compound & symmetry & system & functional & remark & result & expt. \\
\hline
tetragonal ZnHg$_{4}$Se$_{4}$Te & I-4m2, #119 & - & MACE-MPA-0 (machine-learned potential) & without LO-TO splitting & ω$_{max}$(Γ) 179 cm^-1 & - \\
orthorhombic gallium telluride & Fmm2, #42 & fixed AlTe cell & HSE06+D3(BJ) & - & calculated direct band gap 1.644 eV & GaTe (P63/mmc): smallest direct gap 1.45 eV (film, optical transmission) \\
tetragonal V$_{2}$Fe$_{3}$Al & P4/mmm, #123 & - & r2SCAN & - & formation enthalpy -0.1 eV atom⁻¹ & - \\
cubic MnGa$_{4}$ & Im-3m, #229 & at 2 GPa & rMS-RPBEl & - & average DOS within approximately ±0.4 eV of the Fermi level 0.264 states/eV per atom; maximum site-projected spin moment 1.475 μB & MnGa4 (cubic PtHg4 type, Im-3m) at ambient pressure: ordered moment 0.8 μB (for Mn, 1.5 K, neutron powder diffraction) \\
hexagonal Ti$_{2}$RhPtGa$_{2}$ & P-6m2, #187 & (0001) biaxial strain, ε$_{∥}$ = +2.4%, ε$_{⊥}$ = 0 & HSE06 & - & average DOS within approximately ±0.2 eV of the Fermi level 0.352 states/eV per atom; strain-induced change in total energy 22.68 meV atom⁻¹; average in-plane stress (tensile positive) 9.767 GPa & - \\
trigonal copper gallium diselenide & P3m1, #156 & fixed CuInSe$_{2}$ cell & r2SCAN & - & calculated electronic band gap 0.0 eV & unstrained CuGaSe2 (chalcopyrite): band gap 1.7 eV (direct, approximate) \\
monoclinic Ga$_{2}$AlB$_{2}$Sb$_{5}$ & Cm, #8 & - & r2SCAN+D3(BJ) & - & reciprocal of the direction-averaged inverse hole effective mass 0.142 m_e & - \\
cubic calcium scandate & Fd-3m, #227 & - & HSE06 & doubtful: it includes the strain energy of another functional's geometry & formation enthalpy -3.5 eV atom⁻¹ & - \\
Ba3MgO & Pm-3m & - & AM05 & - & bulk elastic modulus 33 GPa & - \\
cubic MnIrCoGe & F-43m, #216 & at 6 GPa & SCAN & - & net magnetic moment μ 1.3 Bohr magnetons per atom & - \\
cubic Cd$_{4}$LaY & F-43m, #216 & - & HSE06 & - & Poisson's ratio from the Hill-averaged bulk and shear moduli 0.279; polycrystalline longitudinal sound velocity 3.590 km s⁻¹; S-wave velocity of the polycrystalline material 1.988 km s⁻¹; Debye temperature from elastic constants 224.4 K & - \\
orthorhombic NaIn$_{2}$I$_{3}$ & Immm, #71 & - & PBE0+SOC & - & calculated direct band gap 2.998 eV & - \\
Y2C & P-3m1 & - & r2SCAN & - & (ρλ)_ab 15.52 10⁻¹⁶ Ω m²; ρλ figure of merit for c-axis transport 37.79 10⁻¹⁶ Ω m² & - \\
DyAg3Ga2 & P6/mmm & on the lattice of DyCu3Ga2 & r2SCAN & - & net magnetic moment μ 0.8 Bohr magnetons per atom & - \\
trigonal SrSnP$_{2}$O$_{8}$ & P-3, #147 & - & HISS+SOC & - & calculated direct band gap 7.564 eV; reciprocal of the direction-averaged inverse hole effective mass 1.811 m_e; Hill shear modulus 33.17 GPa; isotropic Young's modulus in the Voigt–Reuss–Hill (VRH) scheme 81.84 GPa; elastic stiffness constant C$_{11}$ 106.5 GPa; elastic stiffness constant C$_{12}$ 9.45 GPa & - \\
rhombohedral WMo$_{4}$ & R-3m, #166 & - & PET-OMat-S (machine-learned potential) & - & V/N 16 Å³ per atom & - \\